Simulation summary

PBEsol predicts that Si₂CO₆ in C2, No. 5 (under 2.5 GPa pressure) has a calculated direct band gap of 6.434 eV.

Experimentally, Mg0.25Zn0.75O (alloy, P63mc) has a band gap of 3.83 eV (film, optical absorption). SCAN gives ordered Mg₀.₂₅Zn₀.₇₅O in Pm, No. 6 (strained +1.5% in shear between [100] and [001]) a calculated direct band gap of 1.655 eV.

HSE06@PBE gives InAlO₃ in R32, No. 155 a calculated direct band gap of 4.249 eV.

HSE06@PBE gives PbSi₂C₃ in P6₃mc, No. 186 a calculated direct band gap of 1.998 eV.

HSE06@PBE predicts that Al₃BN₄ in P4̄3m, No. 215 has a calculated direct band gap of 4.674 eV.

PBEsol gives Ga₅AlP₆ in C222, No. 21 (+2.4% (001) biaxial strain, out-of-plane dimension fixed) a calculated direct band gap of 1.423 eV.

GW (G0W0@PBE) gives Li₂O in Fm3̄m, No. 225 (under biaxial strain of +1.2% in the (001) plane) a calculated direct band gap of 7.419 eV.

PBEsol gives PbSrSn₂O₆ in P4/mmm, No. 123 a calculated direct band gap of 2.284 eV.